DFT results

1. CaYCuTe<sub>3</sub> (P2<sub>1</sub>/m, no. 11), (100) surface plane, outermost layer CuTe, subsurface Ca, from the bulk band edges: HSE06 ionization potential 6.25 eV
2. Sr3AsN (Pnma), (121) surface, ending in 4 Sr over Sr, from the bulk band edges: r2SCAN+rVV10 (remark: The ionisation energy lies outside the usual range, so it may be wrong) ionization potential 1.76 eV
3. kyawthuite (BiSbO4) (C2/c), (100) surface, ending in half a plane of Bi over O, from the bulk band edges: HSE06 ionization potential 6.28 eV
4. Mg<sub>6</sub>MnS<sub>8</sub> (Fm-3m, no. 225), (100) surface plane, outermost layer S, subsurface Mg<sub>4</sub>S<sub>2</sub>, from the bulk band edges: HSE06 ionization potential 6.00 eV
5. Ba3MgTa2O9 (P-3m1), (01-12) surface, ending in half a plane of O over BaTaO, from the bulk band edges: r2SCAN ionization potential 5.76 eV
6. ZnSO<sub>4</sub> (Cmcm, no. 63), (112) surface plane, outermost layer O, subsurface O and O, from the bulk band edges: r2SCAN ionization potential 8.21 eV
7. K(H<sub>2</sub>SO<sub>4</sub>)(HSO<sub>4</sub>) (P2<sub>1</sub>/c, no. 14), (010) surface plane, outermost layer 2 O, subsurface a half layer of K and S, from the bulk band edges: r2SCAN ionization potential 7.57 eV
8. SrTiO<sub>3</sub> (P4mm, no. 99), (110) surface plane, outermost layer a half layer of O, subsurface SrTiO, from the bulk band edges: r2SCAN ionization potential 6.33 eV [experiment: SrTiO3 (cubic perovskite, Pm-3m): ionisation energy 7.5 eV ((001) face, photoelectron spectroscopy)]
9. Ba<sub>2</sub>RuOF<sub>6</sub> (Cc, no. 9), (010) surface plane, outermost layer F, subsurface F and Ba, from the bulk band edges: HSE06 ionization potential 5.90 eV
10. V<sub>2</sub>Te<sub>2</sub>O<sub>9</sub> (Fdd2, no. 43), (010) surface plane, outermost layer O, subsurface O and V, from the bulk band edges: r2SCAN ionization potential 8.71 eV
11. Sr2LaTa3O11 (Immm), (100) surface, ending in Sr2LaTa3O11 over Sr2LaTa3O11, from the bulk band edges: r2SCAN ionization potential 5.48 eV
12. SrP7 (P21/c), (10-2) surface, ending in Sr over P, from the bulk band edges: r2SCAN ionization potential 4.06 eV